DFT results

With SevenNet-0 (machine-learned potential), we obtain for TiNiSi4 (R-3m) (-1.5% [1-100] uniaxial strain) a volume per atom of 15 Å3/atom.
Calculations on L12 LaPd3 (Pm-3m) with PET-OMat-S (machine-learned potential) yield a volume per atom of 19 Å3/atom. When LaPd3 (Pm-3m) is measured, the volume is 18.98 Å³/atom (diffraction).
With PET-OMat-S (machine-learned potential), we obtain for Ti2CrN3 (Immm) a volume per atom of 9 Å3/atom.
Calculations on TiW2NbSi4 (Pmm2) with DFT (PBE) yield a volume per atom of 15 Å3/atom.